Calculated properties

tetragonal ZrAl₃ was studied in MS2, where its calculated band gap equals 0.00 eV. In the lab, it shows a band gap of 0 eV (tetragonal, a metal, no gap).
Al2InB3Sb6 (Cm) was studied in WC, where its calculated band gap equals 0.00 eV.
Within WC, rock-salt PbSe is found to have a calculated band gap of 0.16 eV. Experiment gives it a band gap of 0.27 eV (halite).
Within GGA-PBE, nisbite (NiSb₂) is found to have a calculated band gap of 0.00 eV.
a (111)-oriented vacancy-ordered double perovskite Rb₂PdCl₆ surface (11.4 Å film) was studied in HSEsol, where its calculated band gap equals 2.52 eV.
a (112̄0)-oriented ordered CdS₀.₅Se₀.₅ surface (#156) (8.4 Å film) was studied in HSE06 hybrid DFT, where its calculated band gap equals 2.71 eV.
Within HSE06 hybrid DFT, Al1 Ga1 In2 P3 Sb1 (#25) is found to have a calculated band gap of 0.99 eV.
Within GGA-PBEsol, a (100)-oriented La1 Sb1 Te1 surface (#129) (8.8 Å film) (remark: doubtful: the gap is so narrow that the bands may be crossed or inverted) is found to have a calculated band gap of 0.14 eV.
Within GGA-PBEsol, Al4 As2 Ga1 In3 P6 (#8) is found to have a calculated band gap of 1.01 eV.
Within GGA-PBEsol, a (101)-oriented Pb2 Pd1 surface (#140) (8.9 Å film) is found to have a calculated band gap of 0.00 eV. Experiment gives bulk Pb2 Pd1 (C16, I4/mcm) a band gap of 0 eV (a metal, no gap).
MoSSe (Cm) was studied in HSE06@PBE, where its calculated band gap equals 1.36 eV. When MoSSe (Janus 1H monolayer, P3m1) is measured, the optical gap is 1.75 eV (monolayer, 77 K, photoluminescence).
Within GGA-PBEsol, the (001) surface of NaH (Fm-3m) (16.8 Å film) is found to have a calculated band gap of 3.26 eV.
Within DFT-LDA, Cl1 In1 Mn1 P1 (#160) is found to have a calculated band gap of 0.00 eV.
a (110)-oriented zinc-blende HgTe surface (11.8 Å film) was studied in HSE06 hybrid DFT, where its calculated band gap equals 0.89 eV. In experiments on bulk HgTe (zincblende, F-43m), the band gap is 0.0 eV (298 K, zero-gap, direct).
A two-dimensional crystal of Hf1 S1 Se1 (#12) (2 layers) was studied in HSE06@PBE, where its calculated band gap equals 1.63 eV.
The (001) surface of NaLaO2 (I41/amd) (8.5 Å film) was studied in HSE06@PBE, where its calculated band gap equals 3.30 eV.